PET-MAD-S 1.6 (machine-learned potential) gives In2Ga2N3As (space group Pmm2) an E_form of -0.15 eV atom⁻¹. PBE+U predicts that BaCdCr4O8 (space group Imm2) has an a-axis length of 8.259 Å, a lattice parameter b of 9.723 Å and a unit cell dimension c of 5.030 Å. DFT-LDA gives δ′-Ti2N (space group I41/amd) (+3% biaxial strain in the (001) plane, other dimensions held) a DOS near EF (about ±0.2 eV) of 0.450 states/eV per atom, an energy difference ΔE with respect to the unstrained lattice of 35.70 meV atom⁻¹ and a direction-averaged in-plane stress σip (positive for tension) of 14.46 GPa. LAK gives ZrPtSe4 (space group P2/m) (remark: doubtful: it includes the strain energy of another functional's geometry) an E_form of -0.81 eV atom⁻¹. HSE06@PBE gives a 2D sheet of MgZnCl4 an ionization potential of 9.01 eV. GGA-PBE gives Nb2CSi (space group Pmmn) an average volume per atom of 14.3 Å3/atom. GGA-PBEsol predicts that Cr2AlNbSe6 (space group R3) (+0.75% biaxial strain in the (0001) plane) has a magnetic moment per atom of 0.40 Bohr magnetons per atom. PET-OMAD-S+D3(BJ) (machine-learned potential) gives In4AlAs5 (space group R3m) a bulk modulus B of 62 GPa. GGA-PBEsol predicts that K2SnGeCl6 (space group Pm) (+0.75% biaxial strain in the (100) plane) has an energy difference ΔE with respect to the unstrained lattice of 0.038 meV atom⁻¹ and a direction-averaged in-plane stress σip (positive for tension) of 0.120 GPa. GGA-PBEsol predicts that ZrMn4Al8 (space group I4/mmm) (at 2 GPa) has a DOS near EF (about ±0.4 eV) of 0.650 states/eV per atom. r2SCAN+rVV10 gives In3GaSe3S (space group P3m1) (at 8 GPa) a computed energy band gap of 1.07 eV. SevenNet-0 (machine-learned potential) gives Ni2MnIn (space group P4/mmm) a total energy with respect to the Fm-3m-ordered phase of 57.20 meV atom⁻¹. r²SCAN gives a 2D sheet of ZnGeCl6 an electron affinity χ of 4.98 eV. r²SCAN predicts that HfTiN2 (space group P-6m2) (remark: doubtful) has a mean magnitude of the group velocity on the Fermi surface of 4.222 10⁵ m/s. GGA-PBE predicts that Fe6Cd2CN (space group P4/mmm) has a density of 8.180 g/cm^3, a mean distance to the closest neighbouring atom of 2.111 Å, an a-axis length of 3.899 Å, a unit cell dimension c of 7.823 Å and a ⟨d⟩ from the Fe site to its 2 NNs of 1.952 Å. PBE+U predicts that BaDyFe2O5 (space group Pmma) has an E_form of -2.60 eV atom⁻¹. rev-vdW-DF2 gives TaMo7 (space group C2/m) a DOS near EF (about ±0.2 eV) of 0.564 states/eV per atom. AM05 predicts that a 2D sheet of HfZr3S8 has an electron band mass of 0.42 m0. DFT-LDA predicts that Fe2CoPd (space group P4/mmm) has a magnetic moment per atom of 1.88 Bohr magnetons per atom. GGA-PBEsol gives Ni2AgSn2 (space group P3m1) a density of 9.256 g/cm^3, a mean distance to the closest neighbouring atom of 2.574 Å, an a-axis length of 4.247 Å, a unit cell dimension c of 5.312 Å and a ⟨d⟩ from the Ni site to its 11 NNs of 2.699 Å. r²SCAN predicts that a 2D sheet of In6Se5S (+1% biaxial strain in its plane) has a computed minimum direct band gap of 1.863 eV. GGA-PBE gives HfSiO4 (space group Cmmm) (-2.4% biaxial strain in the (100) plane) a computed energy band gap of 1.73 eV. Measurements on unstrained HfSiO4 (amorphous) find a band gap of 6.0 eV. GFN1-xTB (tight binding) gives CaTi2S4 (space group P2/m) (remark: doubtful: it relaxed to a cell whose proportions differ from the given one's by over 8%) a DOS near EF (about ±0.2 eV) of 2.155 states/eV per atom. GGA-PBE gives PtZnGe2 (space group P-3m1) a DOS near EF (about ±0.2 eV) of 0.421 states/eV per atom, a mean magnitude of the group velocity on the Fermi surface of 7.499 10⁵ m/s, a G_VRH of 26.00 GPa, a Hill Young's modulus EH of 70.53 GPa, a second-order elastic constant C11 of 108.3 GPa and a second-order elastic constant C12 of 73.67 GPa. GGA-PBEsol predicts that HfZrO4 (space group Pc) has an electron band mass of 2.05 m0. GGA-PBEsol predicts that tetragonal PbTiO3 (space group P4mm) (+2.4% biaxial strain in the (001) plane) (remark: doubtful; without LO-TO splitting) has a highest optical phonon frequency at Γ of 603 cm⁻¹. In the lab, unstrained PbTiO3 (tetragonal, P4mm) shows a highest zone-centre phonon of 794 cm⁻¹ (single crystal, A1(LO3) mode, Raman). GW (G₀W₀@PBE) gives Cs2PdC2 (space group P-3m1) a computed minimum direct band gap of 2.458 eV. GGA-PBE gives VW3Ge4Si4 (space group Imm2) a distance from tungsten to the furthest atom in its first coordination sphere of 2.770 Å. GGA-PBEsol gives CsKHCl (space group P4mm) (+1.2% uniaxial strain along [001]) a strain averaged over the two transverse directions of -0.224 %. PBE+D3(BJ) predicts that ZrSe2 (space group P-3m1) (-4.5% uniaxial strain along [11-20]) (remark: without LO-TO splitting) has a highest optical phonon frequency at Γ of 258 cm⁻¹. GGA-PBEsol predicts that MnCoAl2 (space group P4/mmm) (+2.4% biaxial strain in the (110) plane) has a magnetic moment per atom of 0.40 Bohr magnetons per atom. r²SCAN predicts that CaMg2Bi2 (space group P-3m1) has a bulk modulus B of 39 GPa. Experimentally, it has a bulk modulus of 37 GPa (synchrotron XRD in a diamond anvil cell).